First-principles data

PET-OMat-S (machine-learned potential) predicts that ScCsSe2 (space group R-3m) has a G_Hill of 21.85 GPa, a VRH Young's modulus of 54.92 GPa, a C11 of 66.44 GPa, a C12 of 20.16 GPa, a C13 of 21.95 GPa and a C33 of 78.79 GPa. PBEsol predicts that Eu3ScPt4 (space group P4/mmm) has a minimum optical phonon frequency ω_min at the Γ point (imaginary modes negative) of 36.36 cm^-1. PBEsol gives Ti2V2C3 (space group R3m) an enthalpy of formation of -0.66 eV per atom. PBEsol predicts that CdHfO3 (cadmium hafnate) (space group R3c) (R3 order with 100% unlike pairs) has a volume per atom of 12.7 Å3/atom. M08-HX gives C6H12Se2 (space group P-1) a theoretical band gap Eg of 5.12 eV. rev-vdW-DF2 predicts that PdHF6 (space group C2/m) (-0.75% biaxial strain in the (001) plane) has a volume per atom of 11.8 Å3/atom. PBEsol gives MoAu4 (space group C2/m) (+2% biaxial strain in the (010) plane) a magnetization M of 0.00 μ_B/atom. GW (G0W0 from r2SCAN) predicts that Pb2SnTi3O9 (space group Cmmm) has a theoretical band gap Eg of 2.69 eV. PBEsol predicts that Ca2CuO3 (dicalcium cuprate) (space group Immm) (at 20 GPa) has a volume per atom of 10.7 Å3/atom. Experiment gives Ca2CuO3 (Immm) at ambient pressure a volume of 12.56 Å³/atom (diffraction). B3PW91 predicts that Be2Hg2ZnTe5 (space group I-4m2) has a theoretical Eg (direct) of 1.785 eV. PBEsol gives CsPbBr3 (caesium lead bromide) (space group I4/mcm) an enthalpy of formation of -1.42 eV per atom. LDA gives C8H20Cu2I2N4S4 (space group P-1) (+1.5% biaxial strain in the (010) plane) a theoretical Eg (direct) of 2.072 eV. SG4 predicts that C28H16S2 (space group P2_1/c) (at 6 GPa) has a theoretical band gap Eg of 1.27 eV. evGW0@PBEsol gives CuBiW2O8 (space group P1) (at 10 GPa) a theoretical band gap Eg of 0.84 eV. In experiments on CuBiW2O8 (P1) at ambient pressure, the band gap is 1.97 eV (powder, band-edge photoluminescence). PBEsol predicts that Ti2SiMoC4 (space group C2/m) has a volume per atom of 9.6 Å3/atom. MS2 gives Ga2AlAs2Sb (space group P3m1) (remark: doubtful: it includes the strain energy of another functional's geometry) an enthalpy of formation of -0.29 eV per atom.